compound; space group; case; theory; remark; average volume per atom [Å³/atom]; expt.
Ba₆IrO₂; C2/m; -; r2SCAN+rVV10; -; 43.1; -
Co₂Mn₀.₂₅Ta₀.₇₅Al; Fm3̄m; random substitutional alloy; r2SCAN meta-GGA; -; 12.6; -
Sr₂MnNbO₆; I4/m; -; r2SCAN meta-GGA; -; 12.5; -
K2Na3SiP3; Pnma; -; r2SCAN+rVV10; -; 24.9; volume 25.05 Å³/atom (diffraction)
Fr₂Zn₅(HPO₄)₆·4H₂O; P1̄; -; r2SCAN meta-GGA; -; 12.3; -
Cu₁.₅Ag₁.₅AsS₄; Pmn2₁; random substitutional alloy; r2SCAN meta-GGA; -; 20.2; -
V0.5Ti0.5O2; Pmma; random alloy; r2SCAN+U; The cell didn't keep the structure that is given, since the atoms of one kind of site moved 0.16 Å together, so its values are those of a distorted form; 10.2; -
CuGaTeS; I4̄2d; random substitutional alloy; r2SCAN+rVV10; -; 22.4; -
V₂GeC; P6₃/mmc; -; r2SCAN meta-GGA; -; 11.7; -
GeₓMg₁₋ₓSe (x = 0.938); Pnma; random substitutional alloy; r2SCAN+rVV10; -; 23.6; -
iron dichloride (FeCl₂); C2/m; -; r2SCAN+U+rVV10; -; 21.6; FeCl2 (R-3m): volume 21.91 Å³/atom (diffraction)
(CuₓP₁₋ₓ)₂O (x = 0.625); Pn3̄m; random substitutional alloy; r2SCAN meta-GGA; The cell didn't keep the structure that is given, since its atoms moved up to 3.6 Å from their sites and it was strained by 7%, so its values are those of a distorted form; 14.4; -
InP₁₋ₓAsₓ (x = 0.889); F4̄3m; random substitutional alloy; r2SCAN+rVV10; -; 27.8; -
HgCd₇Te₈; F4̄3m; -; r2SCAN+rVV10; -; 34.6; -
zirconium(IV) molybdate (ZrMo₂O₈); C2/m; -; r2SCAN+rVV10; -; 14.3; ZrMo2O8 (C2/c): volume 13.00 Å³/atom (diffraction)
BaZr0.75Bi0.25O3; Pm-3m; random alloy; r2SCAN meta-GGA; -; 15.3; -